Calculated properties

crystal  symmetry  theory  result  lab value
CaZn2Sb2  No. 164  r2SCAN+rVV10  in-plane (ab) hole effective mass 0.22 m₀; effective mass of holes in the c direction 0.43 m₀  hole mass = 0.6 mₑ (roughly, a density-of-states mass, from the Seebeck coefficient)
Rb3V5O14  P31m  r2SCAN  in-plane (ab) hole effective mass 2.6 m₀  -
RbZn(HSeO3)2Br  P2/c  r2SCAN  hole effective mass m_h* at 3° from [001] 2.2 m₀; hole mass 3° off the bc-plane normal 2.8 m₀; m_h* along b 4.9 m₀  -
K2Mg3Br8  No. 12  r2SCAN+rVV10  m_h* along b 2.5 m₀; effective mass of holes in the c direction 4.8 m₀; hole effective mass along a* 43 m₀  -
AgReF6  No. 148  r2SCAN  in-plane (ab) hole effective mass 3.9 m₀; effective mass of holes in the c direction 3.2 m₀  -
KNaTeO3·3H2O  No. 159  r2SCAN  in-plane (ab) hole effective mass 32 m₀; effective mass of holes in the c direction 1.5 m₀  -
LiH2SI  Pmma  r2SCAN+rVV10  m_h* along b 1.0 m₀; hole effective mass along the a axis 1.2 m₀; effective mass of holes in the c direction 2.6 m₀  -
C10H16O4S2  No. 2  r2SCAN+rVV10  hole effective mass m_h* at 13° from [100] 1.8 m₀; effective mass of holes at 15° to the b-axis 6.0 m₀; hole effective mass at 15 degrees from the direction perpendicular to the ab plane 17 m₀  -
Cs2CePr2Se6  C2/m  r2SCAN+rVV10  hole effective mass m_h* at 10° from [100] 1.1 m₀; m_h* along b 1.6 m₀; hole effective mass at 10 degrees from the direction perpendicular to the ab plane 5.1 m₀  -
NaIO3 (sodium iodate)  No. 62  r2SCAN  hole effective mass along the a axis 1.8 m₀; effective mass of holes in the c direction 2.1 m₀; m_h* along b 4.9 m₀  -
AgCuAl2Te4  No. 121  r2SCAN+rVV10  in-plane (ab) hole effective mass 0.50 m₀; effective mass of holes in the c direction 0.57 m₀  -
AgCdCl4  P21/c  r2SCAN+rVV10  hole effective mass along a* 5.0 m₀; effective mass of holes in the c direction 6.4 m₀; m_h* along b 18 m₀  -
NaSr2InCl8  No. 10  r2SCAN+rVV10  hole effective mass m_h* at 20° from [100] 5.0 m₀; hole effective mass at 20 degrees from the direction perpendicular to the ab plane 15 m₀; m_h* along b 16 m₀  -
Sr2AgN  No. 166  r2SCAN+rVV10  in-plane (ab) hole effective mass 0.53 m₀; effective mass of holes in the c direction 1.6 m₀  -
C10H13NO5  No. 2  r2SCAN+rVV10  effective mass of holes at 7° to the b-axis 1.6 m₀; hole effective mass m_h* at 12° from [100] 3.0 m₀  -
LaO(OH) (lanthanum oxyhydroxide)  No. 11  r2SCAN  hole effective mass m_h* at 8° from [100] 3.0 m₀; m_h* along b 3.2 m₀; hole effective mass at 8 degrees from the direction perpendicular to the ab plane 3.4 m₀  -
CaV5O7  No. 11  r2SCAN+U  hole effective mass along [10−1] 4.8 m₀; m_h* along b 39 m₀  -
Mn2F7  No. 15  r2SCAN+U+rVV10  hole mass 22° off [101] 0.39 m₀  -
CaC2O4  C2/m  r2SCAN  hole effective mass m_h* at 5° from [001] 6.7 m₀; hole mass 5° off the bc-plane normal 34 m₀  -
CsSr2GaO4  No. 63  r2SCAN  hole effective mass along the a axis 2.6 m₀; effective mass of holes in the c direction 4.8 m₀; m_h* along b 18 m₀  -
C11H18N4S3  P21  r2SCAN+rVV10  hole effective mass along the a axis 1.2 m₀; m_h* along b 13 m₀; hole effective mass perpendicular to the ab plane 21 m₀  -
MnInCrO4  No. 74  r2SCAN+U  hole effective mass along the a axis 5.9 m₀; effective mass of holes in the c direction 9.0 m₀; m_h* along b 11 m₀  -
HfNF  No. 59  r2SCAN+rVV10  m_h* along b 0.37 m₀; hole effective mass along the a axis 0.43 m₀  -
C12H26O2  No. 14  r2SCAN+rVV10  m_h* along b 6.2 m₀; hole effective mass along the a axis 9.9 m₀; hole effective mass perpendicular to the ab plane 41 m₀  -
Cs3DyF6  No. 12  r2SCAN  hole mass 16° off the bc-plane normal 4.1 m₀; hole effective mass m_h* at 16° from [001] 14 m₀; m_h* along b 15 m₀  -
BeInVF6  No. 1  r2SCAN+U+rVV10  hole mass 20° off the bc-plane normal 3.7 m₀; hole mass 9° off [01−1] 10 m₀; hole mass 10° off [111] 13 m₀  -
BaAlPaO5  No. 15  r2SCAN  hole effective mass m_h* at 6° from [001] 1.5 m₀; hole mass 6° off the bc-plane normal 12 m₀; m_h* along b 13 m₀  -
NaSrPaO4  No. 74  r2SCAN  effective mass of holes in the c direction 3.4 m₀; m_h* along b 7.1 m₀; hole effective mass along the a axis 12 m₀  -
Hg2CdS3  Cmc21  r2SCAN+rVV10  m_h* along b 0.86 m₀; hole effective mass along the a axis 0.88 m₀; effective mass of holes in the c direction 1.3 m₀  -
SiPN3  No. 9  r2SCAN  m_h* along b 1.0 m₀; effective mass of holes in the c direction 2.8 m₀; hole effective mass along the a axis 5.7 m₀  -
Na3Ba2SrBiSb2  No. 38  r2SCAN+rVV10  hole effective mass along the a axis 0.24 m₀; effective mass of holes in the c direction 1.3 m₀; m_h* along b 1.5 m₀  -
XeF4  P21/c  r2SCAN+rVV10  effective mass of holes in the c direction 1.8 m₀; m_h* along b 2.9 m₀; hole effective mass along a* 14 m₀  -